Computed values

Task: estimate the optB88-vdW result for AuSbS₂ (Pnma).
Answer: formation energy from the elements -0.19 eV/atom

Task: estimate the hybrid DFT (HSE06) result for Na2Mg2Si2O7 (P-31m) (remark: doubtful: two programs disagree under PBEsol).
Answer: min. optical phonon freq. at Γ (imag. as negative) -28.99 cm-1

Task: estimate the r2SCAN+rVV10 result for Ca₂Ge₄AsP₃ (Pm) (applied [010]–[001] shear of +2.25%) (remark: without LO-TO splitting).
Answer: ω_max(Γ) 311 cm-1

Task: estimate the DFT-PBEsol result for triclinic magnesium pyrovanadate (-0.8% axial strain in the [100] direction) (remark: without LO-TO splitting).
Answer: ω_max(Γ) 1024 cm-1

Q: What does PET-OMat-S (machine-learned potential) give for Cd₃Zn₃S₂Se₄ (P3m1) (-0.8% axial strain in the [11̄00] direction)?
A: The strain-induced change in total energy is 0.262 meV per atom and the uniaxial stress (tension positive) is -0.421 GPa.

Q: What does rVV10 give for GdHBr₂ (P6₃/mmc)?
A: The average volume per atom is 22.9 Å³ per atom.

Q: What does hybrid DFT (HSE06) give for RuPtO4 (Cmmm) (at 2 GPa)?
A: The calculated energy gap is 0.00 eV.

Q: What does HISS give for Pb₃SnS₄ (R3̄m)?
A: The calculated energy gap is 0.65 eV.

Task: estimate the r2SCAN+SOC result for Ta₅Mo (P3̄m1).
Answer: average volume per atom 17.6 Å³ per atom

Q: What does DFT (LDA) give for TiW3CN3 (Pmm2)?
A: The formation energy from the elements is -0.96 eV/atom.

Task: estimate the HISS result for MgTiPt2 (P4/mmm).
Answer: net magnetization 0.24 μB per atom

Q: What does DFT-PBEsol give for NiMo₃Se₈ (R3̄)?
A: The net magnetization is 0.30 μB per atom.

Task: estimate the AM05 result for BaCuSn₃ (I4mm).
Answer: average volume per atom 26.1 Å³ per atom

Q: What does DFT-PBEsol give for SrAl₂Te₄ (P4/nbm) ((110) biaxial strain, ε = -3%)?
A: The calculated energy gap is 1.04 eV.

Task: estimate the DFT (r2SCAN) result for Li2TlPO4 (I-42m).
Answer: min. optical phonon freq. at Γ (imag. as negative) 52.91 cm-1, direction-averaged optical dielectric constant 3.451, directionally averaged long-wavelength refractive index 1.858 and refractive index difference n_e − n_o -0.019

Task: estimate the r2SCAN+SOC result for Ba2MgIn3 (Cm) (+1.5% biaxial strain in the (001) plane).
Answer: DOS within ~0.2 eV of E_F 0.491 states/eV per atom

Task: estimate the OFR2 result for Hf2Nb3N4 (P-3m1).
Answer: formation energy from the elements -1.49 eV/atom

Task: estimate the DFT (r2SCAN) result for tetragonal zircon BiVO4 (I41/amd) (+1.6% uniaxial strain along [100], other dimensions held) (remark: without LO-TO splitting).
Answer: ω_max(Γ) 867 cm-1
Experimentally, unstrained BiVO4 (I41/amd) has a highest zone-centre phonon of 858 cm⁻¹ (Raman).

Q: What does r2SCAN+rVV10 give for PtNi3O6 (R3) (+3% biaxial strain in the (0001) plane)?
A: The average volume per atom is 9.9 Å³ per atom.

Q: What does DFT-PBEsol give for In₆As₂PSb₃ (C2/m)?
A: The DOS within ~0.4 eV of E_F is 0.474 states/eV per atom, the frequency of the highest optical mode at Γ in the computed cell is 214.7 cm-1 and the energy relative to the composition-weighted average of In₂AsSb and In₂PSb in their R3̄m forms is 0.902 meV per atom.

Q: What does DFT-PBEsol give for Rb₂NaInI₄ (P2/m)?
A: The average volume per atom is 42.3 Å³ per atom.

Task: estimate the PET-OMat-S (machine-learned potential) result for BaSrSb (P4/nmm) (remark: without LO-TO splitting).
Answer: ω_max(Γ) 132 cm-1

Task: estimate the DFT (r2SCAN) result for InBSb₂ (P4̄m2).
Answer: min. optical phonon freq. at Γ (imag. as negative) 27.06 cm-1

Task: estimate the DFT (r2SCAN) result for Sc₃InN₄ (I4/mmm) (under an applied pressure of 1.5 GPa).
Answer: average volume per atom 11.7 Å³ per atom